Computed values

1. AlSr₂SbO₆ (No. 225), external pressure of 15 GPa: PBE+D4 calculated band gap 2.97 eV
2. cesium hexaiodoplatinate(IV) (Cs₂PtI₆) (No. 225), lattice fixed to that of Rb₂PtI₆: HSE06@PBE calculated band gap 1.13 eV; vs experiment: unstrained Cs2PtI6 (Fm-3m): optical gap 1.3 eV (powder, UV-vis-NIR with integrating sphere)
3. SiGe₅N₈ (No. 6), under biaxial strain of -1.5% in the (001) plane: DFT-PBEsol calculated band gap 2.62 eV
4. GeSi2O6 (C2), +1% uniaxial strain along [100]: HSE06@PBE calculated band gap 6.45 eV
5. orthorhombic perovskite lanthanum yttriate: DFT (LDA) calculated band gap 4.40 eV
6. HfNI, sheet, -1% biaxial strain in its plane: DFT-PBEsol calculated band gap 0.87 eV
7. Ga₃In₂As₅ (No. 160), lattice fixed to that of In₂Ga₃Sb₅: HSE06+D3(BJ) calculated band gap 0.00 eV; vs experiment: Ga0.6In0.4As (alloy, F-43m): band gap 0.9 eV (polycrystal, direct, n-type, extrapolated to 0 K, optical absorption)
8. SnHfZnMgO₆ (No. 146), under uniaxial strain of -1.2% in the [0001] direction: HSE06@PBE calculated band gap 4.99 eV